Computed values

| Compound | Space group | System | observed | Method | Result |
|---|---|---|---|---|---|
| chalcopyrite CdSnP2 (103) | #122 | - | - | r²SCAN | surface energy 0.73 J/m^2 |
| AgMg2AlS4 | #121 | - | - | Boltzmann equation in the hybrid HSE06 | fractional contribution of the wave-like channel to κph at T = 300 K (BTE, HSE06 force constants) 4.20 %; highest-to-lowest directional ratio of lattice thermal conductivity κl at 300 K obtained by solving the BTE with HSE06 1.07; HSE06 Boltzmann-transport lattice thermal conductivity κl along the poorest-conducting direction at 300 K 3.87 W/(m K); average phonon linewidth-to-frequency ratio at 300 K from the Boltzmann transport equation with HSE06 2.10 %; κl,avg (HSE06, T = 300 K) 3.97 W/(m K) |
| NiZnAl4 | #124 | spin-orbit: if heavy | - | isotropic Eliashberg theory in r²SCAN | isotropic Eliashberg Tc (r2SCAN, SOC-corrected where applicable) 0.7 K |
| LiRuF6 | R-3 | - | - | HSE06 | calculated lowest direct bandgap 3.71 eV; calculated Eg^SOC 3.59 eV |
| RbPO3 | P21/c | - | - | Boltzmann equation in r²SCAN | fraction of the phonon thermal conductivity carried by interband tunneling at 300 K (r2SCAN BTE) 10.00 %; r2SCAN Boltzmann-transport lattice thermal conductivity anisotropy (highest/lowest direction) at 300 K 4.05; worst-direction phonon thermal conductivity kph at 300 K (Boltzmann transport, r2SCAN) 0.99 W/(m K); mean fractional phonon linewidth at T = 300 K from r²SCAN Boltzmann transport calculations 3.30 %; r2SCAN direction-averaged lattice thermal conductivity κL at 300 K 2.12 W/(m K) |
| CaPtF6 | R-3 | - | - | HSE06 | calculated energy band gap 4.83 eV |
| Ag6MnCl12 | R-3 | - | - | r²SCAN+rVV10 | density 4.42 g/cm3; E_compound − E_competing phases 17 meV/atom; E_coh per atom 2.78 eV atom⁻¹; D(EF) 0.33 per eV per atom |
| wurtzite GaN | P63mc | - | volume 11.52 Å³/atom (diffraction) | r²SCAN | cell volume per atom 11.4 Å³/atom |
| Zr6RuO | #2 | - | - | r²SCAN | spectral width of the hyperbolic region 0.00 eV; chroma 2; color coordinate L* 79; CIE a* 0.00; CIELAB b* 2; minimum plasma frequency over polarization directions 2.05 eV |
| ScBe13 | #226 | - | - | r²SCAN | highest Γ-point phonon frequency without LO–TO splitting 741 cm⁻¹; lowest optic-mode frequency ω_opt,min 204 cm⁻¹; r.m.s. frequency √⟨ω²⟩ of the vibrational modes 524 cm⁻¹ |
| Sr2Au3As | #69 | - | - | r²SCAN | enthalpy of formation -0.90 eV atom⁻¹ |
| FeNbO4 | #12 | - | FeNbO4 (alloy, Pbcn): band gap 2.08 eV (photoelectrochemical spectral response) | HSE06 | calculated lowest direct bandgap 3.83 eV |
| Nb7B4C4 | #71 | - | - | r²SCAN | density 7.51 g/cm3; E_compound − E_competing phases -6 meV/atom; E_coh per atom 7.42 eV atom⁻¹; D(EF) 0.19 per eV per atom |
| GdTeCl | #59 | - | - | r²SCAN | cell volume per atom 35.3 Å³/atom |
| Be2C | #225 | - | linear thermal expansion coefficient 10.62 10⁻⁶/K (ceramic) | fully quasi-harmonic phonons in HSE06 (with r²SCAN's k-mesh correction) | mean linear thermal expansivity at T = 300 K from fully quasi-harmonic HSE06 phonons 6.8 ppm/K |
| PrInO3 | Pnma | - | - | r²SCAN+rVV10 | cell volume per atom 13.7 Å³/atom |
| Cd2ZnSe2S | #36 | - | - | AMSET without the carriers' screening of phonons (r²SCAN's bands fitted to HSE06's, with spin-orbit coupling) | μe (AMSET, 600 K) 116 cm2/V·s; n-type PF_max at 600 K calculated with AMSET 3.8 μW/(cm K²); AMSET thermopower at n = 10¹⁹ cm⁻³ and T = 600 K -160 μV K⁻¹; zT_max (n-type, 600 K, assumed κ_lat) 0.19; second-best-axis μn at 600 K computed with AMSET 116 cm2/V·s; polar optical phonon scattering rate of electrons in the pure crystal at 600 K 92.5 per ps |
| Mg2FeIr5B2 | #127 | - | - | r²SCAN | largest atomic magnetic moment 3.26 Bohr magnetons; μ_0M_s 0.00 T; Fermi-level spin polarization magnitude 0.00 %; min(E_non-FM) − EFM -26 meV per magnetic atom |
| LiMg2Ag2 | #63 | - | - | r²SCAN | bulk elastic modulus 56 GPa |
| La2SbS5 | #55 | - | - | HSE06 | enthalpy of formation -1.59 eV atom⁻¹ |
| TbCuAs2 | #129 | - | - | r²SCAN | density 8.25 g/cm3; E_compound − E_competing phases -38 meV/atom; D(EF) 0.21 per eV per atom |
| Sc8RuAg2 (31-1) | #12 | - | - | r²SCAN | surface energy 1.28 J/m^2 |
| Ho3InN | #221 | - | - | r²SCAN | width of the transparency window above the lowest plasmon 0.39 eV; spectral width of the hyperbolic region 0.00 eV; chroma 7; color coordinate L* 79; CIE a* -2; CIELAB b* 6 |
| LuTa7O19 | P-6c2 | - | - | r²SCANh | cell volume per atom 12.2 Å³/atom |